Calculated properties

Task: estimate the LDA result for antifluorite K2Te (strained +4.5% in shear between [001] and [110]).
Answer: theoretical E_g^dir 2.219 eV

Task: estimate the HSE06@PBE result for ordered WS1.5Se0.5 (space group #156).
Answer: theoretical E_g^dir 2.004 eV

Q: What does PBE give for ordered Ge0.5Si0.5O2 (space group #65) (+1% isotropic strain within the (100) plane)?
A: The theoretical E_g^dir is 2.575 eV.

Experiment gives BeSe (zincblende, F-43m) a smallest direct gap of 5.5 eV (direct gap at zone centre).
Q: What does GW (G0W0 from PBE) give for wurtzite BeSe (space group P63mc)?
A: The theoretical E_g^dir is 5.357 eV.

Q: What does r2SCAN+D3(BJ) give for PHF2 (space group #19) (-2% isotropic strain within the (001) plane)?
A: The theoretical E_g^dir is 3.259 eV.

Task: estimate the HSE06 result for Ba2ZrTiO6 (space group P4/mmm).
Answer: theoretical E_g^dir 3.831 eV

Experimentally, unstrained GeS (Pnma) has a smallest direct gap of 1.6 eV (single crystal, room-temperature absorption).
Task: estimate the GW (G0W0 from PBE) result for orthorhombic GeS (space group Pnma) (+3% biaxial strain in the (100) plane, other dimensions held).
Answer: theoretical E_g^dir 2.022 eV

Task: estimate the LDA result for NiO2 (space group #166) (-1.2% isotropic strain within the (0001) plane).
Answer: theoretical E_g^dir 1.117 eV

Task: estimate the HSE06@PBE result for AgO4I (space group #121) (+0.8% isotropic strain within the (001) plane).
Answer: theoretical E_g^dir 2.451 eV

Q: What does HSE06@PBE give for KYSn2O6 (space group #123)?
A: The theoretical E_g^dir is 3.958 eV.

Q: What does HSE06@PBE give for GeSi2O6 (space group #21) (under uniaxial strain of +3% in the [001] direction)?
A: The theoretical E_g^dir is 6.469 eV.

As measured, unstrained InGaO3 (β-Ga2O3 type, C2/m) has a band gap of 3.3 eV (approximate).
Q: What does HSE06+D4 give for InGaO3 (space group Cm) (-2.4% biaxial strain in the (010) plane, other dimensions held)?
A: The theoretical E_g^dir is 3.471 eV.

Task: estimate the PBE result for ordered ZrS1.5Se0.5 (space group #44) (remark: doubtful: the gap is so narrow that the bands may be crossed or inverted).
Answer: theoretical E_g^dir 0.066 eV

Q: What does HSE06 give for TiSi2O6 (space group C222) (at 2 GPa)?
A: The theoretical E_g^dir is 6.222 eV.

Experimentally, In0.5Ga0.5As (alloy, F-43m) has a band gap of 0.81 eV.
Task: estimate the HSE06 result for CuPt-type In0.5Ga0.5As.
Answer: theoretical E_g^dir 0.210 eV

Task: estimate the HSEsol result for GeSi9 (space group I-4) (-2.4% biaxial strain in the (001) plane, other dimensions held).
Answer: theoretical E_g^dir 1.524 eV

Q: What does HSE06@PBE give for ordered Hf0.25Zr0.75O2 (space group #115) (-0.75% isotropic strain within the (001) plane)?
A: The theoretical E_g^dir is 6.203 eV.

Q: What does PBEsol give for RbH2PO3Te (space group #8)?
A: The theoretical E_g^dir is 2.873 eV.

Q: What does HSE06@PBE give for Al3Se2S (space group Cm)?
A: The theoretical E_g^dir is 2.257 eV.

Q: What does AM05 give for ordered Hf0.25Zr0.25Ti0.5O2 (space group #6) (strained +4.5% in shear between [001] and [010])?
A: The theoretical E_g^dir is 3.400 eV.

As measured, unstrained HfO2 (phase not stated) has a smallest direct gap of 5.9 eV.
Q: What does HSE06@PBE give for tetragonal HfO2 (uniaxial [001] strain of +1%, laterally clamped)?
A: The theoretical E_g^dir is 6.555 eV.

In the lab, unstrained PbS (rocksalt, Fm-3m) shows a smallest direct gap of 0.41 eV (300 K).
Task: estimate the PBEsol result for galena (PbS) (under uniaxial strain of +0.75% in the [001] direction).
Answer: theoretical E_g^dir 0.230 eV

In experiments on AgGaSeS (alloy, I-42d), the band gap is 2.33 eV (nanostructure, UV-vis absorption edge extrapolation).
Q: What does PBE0 give for AgGaSeS (space group #24)?
A: The theoretical E_g^dir is 2.292 eV.

Experiment gives BiOF (P4/nmm) a band gap of 3.4 eV.
Task: estimate the GW (G0W0 from PBE) result for BiOF (space group R-3m).
Answer: theoretical E_g^dir 4.207 eV